Computed values

Calculations on Fr2NaLuBr6 (Fm-3m) with r2SCAN+rVV10 yield a mean atomic volume of 34.9 A^3/atom.
Calculations on CaYbC2Br (P-1) with r2SCAN meta-GGA yield a mean atomic volume of 19.5 A^3/atom.
Calculations on YAgBr4 (C2/m) with r2SCAN+rVV10 yield a mean atomic volume of 30.2 A^3/atom.
With r2SCAN+rVV10, we obtain for BaCaF (P4/nmm) a mean atomic volume of 34.3 A^3/atom.
Calculations on TlCuSb2S4 (Cmcm) with r2SCAN meta-GGA yield a mean atomic volume of 23.4 A^3/atom.
Calculations on V2CuAl (P2_1/m) with r2SCAN meta-GGA yield a mean atomic volume of 13.2 A^3/atom.
With r2SCAN meta-GGA, we obtain for Ir2Ga3 (P-3m1) a mean atomic volume of 15.7 A^3/atom.
Calculations on Ca2YMg (P4mm) with r2SCAN meta-GGA yield a mean atomic volume of 34.9 A^3/atom.
Calculations on LaAu3Te3 (R-3) with r2SCAN+rVV10 yield a mean atomic volume of 28.7 A^3/atom.
With r2SCAN meta-GGA, we obtain for Hf6FeSn2 (P-62m) a mean atomic volume of 20.7 A^3/atom.
With r2SCAN meta-GGA, we obtain for Cu5Au (Cm) a mean atomic volume of 12.6 A^3/atom.
Experimentally, C2H8Co3O10S2 (P21/c) has a volume of 9.55 Å³/atom (298 K, diffraction). With r2SCAN+rVV10, we obtain for C2H8Co3O10S2 (P2_1/c) a mean atomic volume of 9.2 A^3/atom.
With r2SCAN meta-GGA, we obtain for Zr11Ni4Au9 (Cmmm) a mean atomic volume of 18.4 A^3/atom.
Calculations on Li2Nb2SeS3 (P3m1) with r2SCAN meta-GGA yield a mean atomic volume of 16.4 A^3/atom.
Calculations on NbICl3 (Immm) with r2SCAN+rVV10 yield a mean atomic volume of 28.3 A^3/atom.
Calculations on BaCa4Au4 (P4_2/n) with r2SCAN meta-GGA yield a mean atomic volume of 31.6 A^3/atom.
With r2SCAN meta-GGA, we obtain for K4(H3AsO4)(HSO4)2(SO4) (P-1) a mean atomic volume of 13.6 A^3/atom.
Calculations on CaPbSiO5 (C2/c) with r2SCAN meta-GGA yield a mean atomic volume of 13.0 A^3/atom.
Calculations on FeAuBrCl3 (P1) with r2SCAN+U+rVV10 yield a mean atomic volume of 26.5 A^3/atom.
With r2SCAN+U, we obtain for FeGaSbO6 (C2/c) a mean atomic volume of 10.7 A^3/atom.
With r2SCAN+rVV10, we obtain for Y2H2IBr3 (P3m1) a mean atomic volume of 23.2 A^3/atom.
Calculations on Pt4Au (Immm) with r2SCAN meta-GGA yield a mean atomic volume of 15.7 A^3/atom.
With r2SCAN+rVV10, we obtain for K2Pd3ThS6 (Fmmm) a mean atomic volume of 24.1 A^3/atom.
With r2SCAN meta-GGA, we obtain for AcMg2H7 (P4_12_12) a mean atomic volume of 10.3 A^3/atom.
Calculations on Ta2PdSe2S4 (C2/m) with r2SCAN+rVV10 yield a mean atomic volume of 20.7 A^3/atom.
Calculations on Ba4Ag3Zn (Pmm2) with r2SCAN meta-GGA yield a mean atomic volume of 36.3 A^3/atom.
Calculations on Li4SrCu3F12 (Im-3) with r2SCAN meta-GGA yield a mean atomic volume of 10.2 A^3/atom.
With r2SCAN+rVV10, we obtain for Rb3As (P6_3/mmc) a mean atomic volume of 41.7 A^3/atom.
Calculations on Rb2NaAlSb2 (Ibam) with r2SCAN+rVV10 yield a mean atomic volume of 34.0 A^3/atom.
With r2SCAN+rVV10, we obtain for CsRb2CaBr5 (Immm) a mean atomic volume of 39.5 A^3/atom.
Calculations on Zr6Pd5Au (C2/m) with r2SCAN meta-GGA yield a mean atomic volume of 18.5 A^3/atom.
Calculations on Zr3Pt (Pm-3n) with r2SCAN meta-GGA yield a mean atomic volume of 20.1 A^3/atom.